* platinum disulfide (PtS2) in R-3m, No. 166, pressure: 2 GPa: rev-vdW-DF2 V/N 20.9 Å3/atom [experimental value: PtS2 (P-3m1) at ambient pressure: volume 18.26 Å³/atom (diffraction)]
* Cu4Sb4Se3STe4 in Pm, No. 6: r²SCAN+D3(BJ) V/N 25.1 Å3/atom
* Sc6MgZnO2 in Fm-3m, No. 225, (110) biaxial strain, ε = +1.6%: PET-OMat-S (machine-learned potential) V/N 17.9 Å3/atom
* Pt2Mo-type VNi2 in Immm, +3.6% biaxial strain in the (001) plane: HISS V/N 11.4 Å3/atom [experimental value: unstrained VNi2 (Immm): volume 11.57 Å³/atom (diffraction)]
* AuAlTeSe in P4mm, No. 99: DFT-PBEsol V/N 21.7 Å3/atom
* TlGaSSe in P3m1, No. 156, uniaxial [1-100] strain of +1.5%: PET-OMat-S+D3(BJ) (machine-learned potential) V/N 25.6 Å3/atom
* Ba2MnB2O6 in R-3m, No. 166: SevenNet-l3i5 (machine-learned potential) (remark: not the ground state) V/N 13.5 Å3/atom
* RbNiO6I in P312, at 3 GPa: PBEsol+U V/N 14.4 Å3/atom
* CrRuIrGa in R3m, No. 160, uniaxial [1-100] strain of -2%: DFT (r2SCAN) V/N 13.3 Å3/atom
* CB4Cl6O in R3m, No. 160: r²SCAN+D3(BJ) V/N 21.3 Å3/atom [experimental value: volume 22.69 Å³/atom (292 K, diffraction)]
* LaCu3O4 in Pm-3n, No. 223, pressure: 12 GPa: DFT-PBEsol V/N 10.9 Å3/atom
* epsilon-tetramanganese nitride: r²SCAN+rVV10 V/N 12.5 Å3/atom [experimental value: volume 11.57 Å³/atom (diffraction)]
* Cu7Al in I4/mmm, No. 139: PET-OMAD-S (machine-learned potential) V/N 11.7 Å3/atom
* Ba4AgAu2Bi in R3m, No. 160, R3m ordering, 50% unlike pairs: DFT-PBEsol V/N 32.5 Å3/atom
* Ti4CoCu in P4/mmm, No. 123, (110) biaxial strain, ε = +1%: EAM (force field) (remark: doubtful: it relaxed to a cell whose proportions differ from the given one's by over 8%) V/N 15.7 Å3/atom
* CuPt-ordered InGaAs2: DFT (r2SCAN) V/N 25.6 Å3/atom